Simulation summary

NaNbO3 in No. 62 by HSE06 → calculated E_g^dir 3.42 eV, calculated E_gap with SO coupling 3.39 eV; vs lab value: NaNbO3 (Pbcm): smallest direct gap = 4.45 eV (295 K, spectroscopic ellipsometry), band gap = 3.4 eV (approximate typical value)